Calculated properties

formula  space group  system  method  remark  result  experimental value
tetragonal BaAg2SiTe4  I-42m  -  r²SCAN  -  compression modulus 35 GPa  -
Ho4SnTe3  I4/mmm  -  r²SCAN  -  r2SCAN product λ⟨ω²⟩ of EPC constant and mean square phonon frequency 46 meV²; logarithmic moment ω_log of the Eliashberg spectral function at the r2SCAN level 10.0 meV; thermodynamic critical magnetic field at 0 K 0 mT  -
tetragonal Mg5Bi2Sb8  I4_122  temperature: 900, bands: hse06, carriers: electrons, doping: 19  AMSET without the carriers' screening of phonons (r2SCAN's bands fitted to HSE06's, with spin-orbit coupling)  -  electron mobility at 900 K (AMSET) 58 cm2/V·s; AMSET electron mobility along the second-best axis at 900 K 69 cm2/V·s; relative contribution of polar optical phonons to electron scattering in the pure crystal at 900 K 81 %; Fröhlich scattering rate for electrons in the pristine material at 900 K 68.3 per ps; electron mobility at n = 10¹⁹ cm⁻³ and 900 K (AMSET) 49 cm2/V·s; σ (AMSET, n_e = 10¹⁹ cm⁻³, T = 900 K) 79 S/cm  -
Ni4Pt  I4/m  -  GGA-PBEsol  -  phonon contribution to the resistivity at T = 300 K along the best-conducting axis 3.89 μΩ cm; average transport spin polarization P (phonon scattering only) 73 %; magnitude of the mean spin polarization P of the phonon-limited conductivity 73 %; maximum spin polarization of the phonon-limited current over all directions 73 %  -
cubic CsBaTaWO6  F-43m  -  r²SCAN  -  compression modulus 192 GPa  -
hexagonal AlN  P6_3mc  -  G₀W₀@r2SCAN  -  minimum direct band gap E_g (G0W0 on r2SCAN) 3.65 eV; energy difference between the lowest direct and fundamental quasiparticle gaps (G₀W₀, r²SCAN starting point) 0.19 eV  AlN (F-43m): smallest direct gap = 5.93 eV (film, spectroscopic ellipsometry)
rhombohedral YNbN2  R3m  -  r2SCAN, at 300 K with vibrations  -  r2SCAN volume at 300 K including vibrational effects 12.45 Å^3/atom  -
Cs2TlP7  Cm  -  r2SCAN+rVV10  -  pressure coefficient of the mean refractive index 100.20 10⁻³ per GPa; highest AO figure of merit for longitudinal acoustic waves 474.50 10⁻¹⁵ s³/kg; maximum Brillouin figure of merit n⁷p²/(ρv) 3426.2 10⁻⁹ m² s/kg  -
monoclinic CaSnTe2  C2/c  gap: HSE06, wavelength: 1064, thickness: 500  r2SCAN with spin-orbit coupling, by independent particles and with the shift to HSE06's gap  -  polarization anisotropy of the absorption onset with spin-orbit coupling 0.00 eV; absorption coefficient α at λ = 1064 nm (SOC included) 0 per μm; maximum theoretical photovoltaic efficiency of a 500 nm thick absorber layer including spin-orbit coupling 28.0 %; IPA optical dielectric constant including spin-orbit interaction 13.33  -
Fe2Rh  I4/mmm  (103) surface  r²SCAN  -  surface formation energy 2.3 J m⁻²  -
hexagonal GdNb3O6  P6_322  -  r²SCAN  -  compression modulus 168 GPa  -
monoclinic NiV2O6  P2_1/c  -  r2SCAN+U  -  average volume per atom 10 Å^3/atom  NiV2O6 (P-1): volume = 10.88 Å³/atom (diffraction)
tetragonal MgZnO2  I4_1/amd  -  r²SCAN  -  net magnetization 0.0 μ_B/atom  -
monoclinic BNH  P2_1/c  -  the Bethe-Salpeter equation (on r2SCAN's bands)  -  Bethe-Salpeter binding energy E_b of the first singlet exciton 1.105 eV; singlet–triplet exchange splitting of the lowest exciton 292.5 meV; oscillator strength f of the lowest-energy bright exciton, maximized over light polarization 15.7 per nm³; total oscillator strength density of the lowest-lying bright exciton 5.25 per nm³; splitting between the lowest singlet and the first non-dark singlet 26 meV; energy separation from S_1 to the first bright excitonic state 26 meV  -
orthorhombic Ca2NbO4  Pbam  -  r²SCAN  -  mass density 4.38 g/cm3; energy relative to the most stable decomposition products 75 meV per atom  -
rhombohedral Zn4Ga5Al3O16  R-3m  -  HSE06  -  calculated direct gap E_g^dir 4.98 eV  -
orthorhombic LiMg2SbP  Immm  -  rev-vdW-DF2  -  formation energy -0.5 eV per atom  -
orthorhombic AcTe3  Cmcm  wavelength: 633, thickness: 10  r2SCAN+rVV10  -  lowest plasma energy E_p over electric-field directions 0.50 eV; intermediate-to-maximum principal plasma frequency ratio 1; reflectivity at 633 nm 66 %; negative of the ratio of the real to the imaginary part of the permittivity at 633 nm 1.59; CIE L* 78; colour coordinate a* 3  -
SrBiO2I  Cmcm  -  r²SCAN  -  mass density 6.48 g/cm3; energy relative to the most stable decomposition products -95 meV per atom; atomization energy per atom 4.20 eV per atom  -
Zr2CoCuGe2  I-42d  (100) surface, no spin  r²SCAN  -  surface formation energy 2.0 J m⁻²  -
cubic PaOs3B  Pm-3m  -  r²SCAN  -  average volume per atom 15 Å^3/atom  -
trigonal Rh6Sn5Bi  P31m  -  r²SCAN  -  compression modulus 144 GPa  -
cubic Ba4Re6O19  I23  -  r²SCAN  -  formation energy -2.2 eV per atom  -
cubic Ga4Si3P3N13  P-43n  -  r²SCAN  -  compression modulus 186 GPa  -
trigonal MgAl4Ti5N10  P3m1  -  r²SCAN  -  mass density 4.20 g/cm3; energy relative to the most stable decomposition products 63 meV per atom; atomization energy per atom 6.06 eV per atom; DOS at E_F 0.22 per eV per atom  -
monoclinic RhVO4  P2_1  NSP calculation  r2SCAN+U  -  average volume per atom 10 Å^3/atom  -
cubic InGa3  Pm-3m  -  r2SCAN+rVV10  -  formation energy 0.1 eV per atom  -
triclinic CuNbO3F  P-1  -  Boltzmann equation in r2SCAN+U  without scattering by spins  κ_L,max/κ_L,min at 300 K from the r²SCAN+U phonon BTE 2.41; κ_lat along the lowest-conductivity axis (T = 300 K, BTE, r²SCAN+U) 3.49 W/m·K; average lattice thermal conductivity at 300 K from the Boltzmann transport equation with r2SCAN+U 6.61 W/m·K; average lattice thermal conductivity at 300 K for a grain size of 20 nm (r2SCAN+U) 3.3 W/m·K  -
CsSc4SbS4  P-6m2  -  r²SCAN  -  G 43 GPa; Young's modulus E 107 GPa  -
rhombohedral CaAu3HgBi  R3m  -  r²SCAN  -  formation energy -0.4 eV per atom  -
orthorhombic BaPd3Sb4(110) surface  Cmcm  -  r²SCAN  -  workfunction 3.9 eV  -
rhombohedral MoZn3Ga3  R-3m  -  r²SCAN  -  average volume per atom 16 Å^3/atom  -